Computed values

## Pb3Sn3S2Se4 (P-3m1, #164)
DFT-PBEsol results
volume: 26.4 Å³/atom

## Sc2PS (Pmmn)
DFT-PBEsol results
volume: 17.6 Å³/atom

## LiCu2TaS4 (P-42m, #111)
DFT-r2SCAN results
volume: 23.0 Å³/atom

## Mn2CoGe (F-43m, #216)
DFT-PBEsol results
remark: doubtful
volume: 11.3 Å³/atom

## Ta2MoIr3 (Pmc21)
DFT-PBEsol results
volume: 15.3 Å³/atom

## Ba3Mg2Cd2Au4 (Imm2)
DFT-PBEsol results
volume: 26.2 Å³/atom

## Pb3Mg2Se2Te3 (Immm)
DFT-HSE06 results
volume: 29.2 Å³/atom

## MgCd2Se3 (P3m1, #156)
PET-MAD-S 1.6 (machine-learned potential) results
volume: 28.0 Å³/atom

## GdCuIn (P-62m, #189)
DFT-r2SCAN results
remark: doubtful: it relaxed to a cell whose proportions differ from the given one's by over 8%
volume: 21.3 Å³/atom

## Sr3Al2SnO9 (P-3m1, #164)
DFT-PBEsol results
volume: 11.7 Å³/atom

## ZrCo2P2 (Fmmm, #69)
DFT-PBEsol results
remark: doubtful: it relaxed to a cell whose proportions differ from the given one's by over 8%
volume: 12.4 Å³/atom

## Ti6TeSe (Pm-3, #200)
DFT-r2SCAN results
volume: 16.6 Å³/atom

## Cd2SiGePAs3 (P1, #1)
r²SCAN0 results
volume: 23.5 Å³/atom

## Ti4Hf2Ir4Co2Al3Ga (Fmm2, #42)
DFT-r2SCAN results
volume: 14.8 Å³/atom

## ErGa (Cmcm, #63)
MACE-MPA-0 (machine-learned potential) results
volume: 23.3 Å³/atom

## NaPdTl2F6 (I4/mmm, #139)
DFT-r2SCAN results
volume: 15.6 Å³/atom

## Zr2Ta4Mo2Si3Ge (C2, #5)
DFT-PBEsol results
volume: 16.3 Å³/atom

## K2HOBr (P21/m)
DFT-HSE06 results
volume: 23.6 Å³/atom

## NpSeO5 (P2_1/m, #11)
rVV10 results
volume: 15.2 Å³/atom
measured: volume = 15.07 Å³/atom (296 K, diffraction)

## Cs2MgCl4 (I4/mmm)
MACE-MPA-0+D3(BJ) (machine-learned potential) results
volume: 31.4 Å³/atom
measured: Cs2MgCl4 (Pnma): volume = 34.72 Å³/atom (diffraction)

## NbV3Rh4In2 (Amm2, #38)
DFT-r2SCAN results
volume: 15.3 Å³/atom

## Au8Sn (I4/mmm, #139)
SevenNet-l3i5 (machine-learned potential) results
volume: 18.8 Å³/atom

## CdHg2Zn2Te5 (C2, #5)
r²SCAN+D4 results
volume: 32.0 Å³/atom

## Nb2CN (Imm2, #44)
MACE-MPA-0 (machine-learned potential) results
volume: 11.3 Å³/atom

## Hf2Zr3SSe9 (Cm)
rev-vdW-DF2 results
volume: 24.8 Å³/atom

## delta-tungsten mononitride
PET-MAD-S 1.6 (machine-learned potential) results
volume: 10.1 Å³/atom
measured: volume = 10.23 Å³/atom (diffraction)

## WMo9 (P4/mmm, #123)
DFT-PBEsol results
volume: 15.4 Å³/atom

## Ag3Te (P6_3/mmc, #194)
PET-MAD-S 1.6 (machine-learned potential) results
volume: 20.7 Å³/atom

## Mg4Hf4SbAs3 (Amm2, #38)
DFT-HSE06 results
volume: 20.9 Å³/atom

## Ca2ScSbO6 (P21/c)
r²SCAN+D3(BJ)-ATM results
volume: 12.1 Å³/atom

## Zr2Al3 (P4/m, #83)
EAM (force field) results
volume: 20.1 Å³/atom

## La3LuAl4O12 (Im-3m, #229)
DFT-PBEsol results
volume: 10.5 Å³/atom